Task: estimate the DFT-PBE result for Th3Si2 (P4/mbm).
Answer: volume per atom 25.6 Å^3/atom
Experiment gives it a volume of 25.50 Å³/atom (diffraction).

Task: estimate the HSEsol result for mullite-type PbAlO(BO3).
Answer: K_0 89 GPa

Q: What does r2SCAN+D3 give for thallium tantalum sulfide (Tl4Ta2S11) (P-1)?
A: The E_form is -0.67 eV atom⁻¹.

Q: What does vdW-DF3-opt2 give for CsBa2SnS4Cl (P21/c)?
A: The calculated E_g (direct) is 2.50 eV.

Q: What does vdW-DF3-opt2 give for K3SmGa3B12S12I (P6322) (remark: 4f levels left out)?
A: The calculated bandgap energy is 2.46 eV.
Experimentally, it has an optical gap of 2.35 eV (diffuse reflectance).

Task: estimate the DFT-r2SCAN result for YNi2B2C (I4/mmm).
Answer: cohesive energy (E_c) 6.13 eV atom⁻¹

Task: estimate the r2SCAN+D4 result for gadolinium manganese oxide (GdMnO3) (Pnma).
Answer: volume per atom 11.5 Å^3/atom
Experiment gives it a volume of 11.59 Å³/atom (diffraction).

Task: estimate the DFT-PBE result for ThO2 (Fm-3m).
Answer: unit-cell edge length a 5.620 angstrom
Experiment gives it a = 5.6 Å (fluorite, 298 K).

Q: What does revPBE+D3 give for intermetallic CeNi2Al3 (P6/mmm)?
A: The volume per atom is 15.5 Å^3/atom.

Q: What does DD-RSH-CAM with spin-orbit coupling give for rubidium copper vanadium sulfide (RbCu2VS4) (Ama2) (geometry optimized with r2SCAN)?
A: The calculated E_g (direct) is 3.12 eV.
When it is measured, the band gap is 1.45 eV (optical measurement).

Task: estimate the HSEsol result for EuMg2Sb2 (P-3m1) (remark: in its own antiferromagnetic order).
Answer: total magnetic moment per atom 0.00 μB per atom
Measurements on it find a saturation moment per atom of 1.4 μB (trigonal CaAl2Si2-type, single crystal, in a saturating field, 1.8 K, isothermal magnetization up to 5.5 T).

Q: What does optB86b-vdW give for alpha-ZrCr2?
A: The E_form is -0.04 eV atom⁻¹.

Task: estimate the B3LYP result for ilmenite NiTiO3.
Answer: spin contribution to the Ni magnetic moment 1.68 μB
Measurements on it find an ordered moment of 2.25 μB (powder, for Ni, neutron diffraction).

Q: What does DFT-PBE give for monoclinic CuF2?
A: The calculated E_g (direct) is 0.90 eV.

Task: estimate the HSE06+D3 result for thallium telluride (Tl2Te) (C2/c).
Answer: calculated bandgap energy 0.45 eV

Task: estimate the revPBE+D3 result for diamond cubic Si (Fd-3m) (remark: D3 may have made this false).
Answer: calculated E_g (direct) 2.57 eV
In the lab, it shows a smallest direct gap of 3.4 eV (298 K, at Γ).